Calculated properties

Experiment gives unstrained HfO2 (monoclinic, P21/c) a smallest direct gap of 5.61 eV (powder, 300 K, diffuse reflectance). We ran HSE06 on the hafnium oxide HfO2 (#31) (applied [100]–[010] shear of +3.38%) and found that its calculated min. direct gap is 5.771 eV.
When ZnCdCl4 (P2221) is calculated with r²SCAN (remark: without LO-TO splitting), the maximum zone-center phonon frequency (no LO-TO splitting) is 302 cm-1.